DFT results

Li$_{3}$RhGe in P6$_{3}$mc | the learned potential PET-MAD, at its own relaxed structure and not DFT's | volume from machine-learning force field relaxation without DFT refinement 14.25 Å3/atom | formation energy of the structure optimised solely with a machine-learnt potential -0.418 eV per atom | ML-potential energy above competing phases at the potential's own optimised structure 36 meV atom⁻¹
Na$_{2}$Mo$_{5}$O$_{4}$N$_{5}$ in P4/mmm | GGA-PBE | K$_{0}$ 204 GPa
half-Heusler ZrIrSb, start: r²SCAN | G₀W₀@r2SCAN | min. E$_{g}$^dir (G0W0, r2SCAN start) 2.24 eV | offset of the smallest direct gap above the band gap in G0W0 starting from r2SCAN 0.32 eV; vs experimental value: smallest direct gap = 1.9 eV (powder, diffuse reflectance)
AuTl$_{2}$As in Cmcm | r2SCAN+rVV10 | atomic volume 25.8 Å3/atom
potassium molybdate(VI) in C2/m | an optimally tuned hybrid (PBE-based) | tuned short-range Hartree–Fock exchange fraction 28.3 % | spread of the Wannier function used for tuning 3.00 Å²
EuIr$_{2}$As$_{2}$ in I4/mmm | r²SCAN | net spin moment 0.00 μB per atom
CeRh2In in Fm-3m | GGA-PBE | mass density 9.95 g/cc | cohesion energy 5.15 eV per atom | N(E$_{F}$) 1.83 per eV per atom
Ta2PdH2 in I4/mmm | GGA-PBE | ΔE$_{f}$ -0.20 eV per atom
Rb$_{2}$MgHgF$_{6}$ in Fm$\bar{3}$m | PBE0 | calculated E$_{g}$ (direct) 5.87 eV | mass density 5.31 g/cc
Th(PO$_{2}$Cl$_{2}$)(PO$_{4}$) in P2$_{1}$/c | r2SCAN+rVV10 | calculated energy band gap 5.59 eV
NaLiGeS$_{3}$ in P3$_{1}$ | r2SCAN+rVV10 | mass density 2.48 g/cc | energy relative to competing phases 49 meV atom⁻¹ | cohesion energy 3.64 eV per atom
Co2UO6 in P-31m | r2SCAN+U | net spin moment 0.00 μB per atom